Calculated properties

## C15 Pt2La
revTPSS results
lattice constant a: 7.756 Å
observed: a = 7.755 Å (diffraction)

## Mn2BaSb2 [I4/mmm]
RPBE results
formation energy: -0.48 eV/atom

## FeCaSi2O6 hedenbergite
r2SCAN0 results
volume: 11.1 Å³/atom
observed: volume 11.27 Å³/atom (298 K, diffraction)

## K2EuGeSe5 [P21/c], on the r2SCAN+rVV10 structure
B3LYP results
calculated least direct gap: 1.80 eV
observed: band gap 1.84 eV (monoclinic)

## C54 TiSi2 [Fddd]
OFR2 results
bulk modulus: 148 GPa
observed: bulk modulus 148.9 GPa (single crystal, Hill average of Nakamura's measured elastic constants)

## gamma-WO3
vdW-DF-cx results
volume: 13.1 Å³/atom
observed: volume 13.24 Å³/atom (diffraction)

## B1 CaSe
revPBE+D3 results
static dielectric constant: 11.2
observed: static permittivity 7.8

## FeBaSi4O10 [P4/ncc]
PBE+U results
spin moment of Fe: 3.40 μB

## SnGaKSe4 [I222]
r2SCANh results
calculated band gap: 2.75 eV
observed: SnGaKSe4 (β, monoclinic): band gap 1.73 eV (composition K0.996Ga1.038Sn0.963Se4)

## beta-brass (ZnCu) [Pm-3m]
RPBE results
longitudinal speed of sound: 4.24 km/s
transverse speed of sound: 1.96 km/s
Debye temperature: 240 K
observed: Debye temperature 252 K (β' (CsCl type), from Mössbauer second-order Doppler shift, about 49 at.% Zn, 67Zn Mössbauer second-order Doppler)

## full-Heusler TiRu2Si
vdW-DF-cx results
formation energy: -0.90 eV/atom

## NbS2Cl2 [C2/m]
rVV10 results
calculated least direct gap: 1.30 eV

## Ba3V2O8 [R-3m]
GGA-PBEsol results
lattice constant a: 5.737 Å
lattice constant c: 21.169 Å
observed: a = 5.773, c = 21.339 Å (diffraction)

## V6O13 [C2/m]
optB88-vdW results
lattice constant a: 11.923 Å
lattice constant b: 3.675 Å
lattice constant c: 10.166 Å
cell angle β: 100.73 degrees
observed: a = 11.922, b = 3.68, c = 10.138 Å (on the paper's own axes)

## Cr2S3O12 [R-3]
r2SCAN meta-GGA results
lattice constant a: 8.126 Å
lattice constant c: 22.069 Å
observed: a = 8.132, c = 21.943 Å (hexagonal)

## D022 TiAl3 [I4/mmm]
vdW-DF3-opt2 results
formation energy: -0.40 eV/atom
observed: formation enthalpy -145.6 kJ/mol, or -0.3773 eV/atom (300 K)

## CdCl2-type FeCl2
revPBE+D3 results
remark: D3 may have made this false
spin moment of Fe: 3.48 μB
observed: ordered moment 4.4 μB (hexagonal, for Fe, neutron diffraction)

## Ru2Si3 [Pbcn]
GGA-PBE results
lattice constant a: 11.129 Å
lattice constant b: 9.004 Å
lattice constant c: 5.568 Å
observed: a = 10.991, b = 8.905, c = 5.495 Å (diffraction, on the paper's own axes)

## zinc-blende AlP
r2SCAN-L results
volume: 20.4 Å³/atom

## SnMgSrSe4 [Fdd2], on the r2SCAN+rVV10 structure
CAM-B3LYP results
calculated least direct gap: 5.43 eV

## BaSm2ZnO5 [Pnma]
HSEsol results
remark: 4f levels left out
calculated least direct gap: 4.52 eV

## Th3P4-type La3S4
r2SCAN+rVV10 results
elastic constant C33: 124 GPa
elastic constant C44: 32.0 GPa
elastic constant C66: 32.0 GPa

## B2 AlNi [Pm-3m]
r2SCANh results
formation energy: -0.71 eV/atom
observed: formation enthalpy -133 kJ/mol (give or take 0.018, at room temperature, by solution calorimetry)

## FeDyO3 [Pnma]
HSE06 hybrid DFT results
remark: in its own antiferromagnetic order; 4f moments left out
magnetic moment: 0.00 μB/atom

## CuBiOSe [P4/nmm]
vdW-DF2 results
volume: 19.8 Å³/atom

## Na2Ga2GeS6 [Fdd2]
SCAN results
formation energy: -0.94 eV/atom

## alpha-P4S3 [Pnma]
HSE06+D3 results
calculated band gap: 3.21 eV

## NiO [Fm-3m]
r2SCAN+D4 results
elastic constant C33: 414 GPa
elastic constant C44: 81.7 GPa
elastic constant C66: 81.7 GPa
observed: C44 105 GPa (298 K, ultrasonic)

## CaF2-type CoSi2
vdW-DF3-opt2 results
volume: 12.7 Å³/atom
observed: volume 12.87 Å³/atom (diffraction)

## monoclinic NaSbS2
revPBE+D3 results
formation energy: -0.79 eV/atom

## TiOCl [Pmmn]
r2SCAN meta-GGA results
calculated least direct gap: 0.38 eV
observed: band gap 1.8 eV

## rhombohedral As
r2SCAN meta-GGA results
remark: it relaxed far from the starting structure
cohesive energy: 2.87 eV per atom
observed: cohesive energy 302.5 kJ/mol (atomisation enthalpy)